Simulation summary

HSE06 predicts that RhAsSe [P213] (at 10 GPa) has a volume of 16 Å³/atom.
r²SCAN predicts that Mg3CaO4 [Pmmm] has a volume of 11 Å³/atom.
HSE06 gives Hg6S2Te3Se [P1] a volume of 31 Å³/atom.
HSE06+D3(BJ) gives 2H-NbS2 [P63/mmc] a volume of 18 Å³/atom.
Experimentally, unstrained NiTiO3 (R-3) has a volume of 10.11 Å³/atom (diffraction). rigid-ion Morse (force field) gives ilmenite-type NiTiO3 (+3% uniaxial strain along [1-100]) (remark: not the ground state) a volume of 11 Å³/atom.
MS2 predicts that CaZnAgGa [F-43m] has a volume of 19 Å³/atom.
r²SCAN gives La2Co3AgSi4 [C222] a volume of 17 Å³/atom.
When NO2 (Im-3) at ambient pressure is measured, the volume is 12.94 Å³/atom (100 K, diffraction). PET-MAD-S 1.6+D3(BJ) (machine-learned potential) gives NO2 [Im-3] (at 3 GPa) a volume of 11 Å³/atom.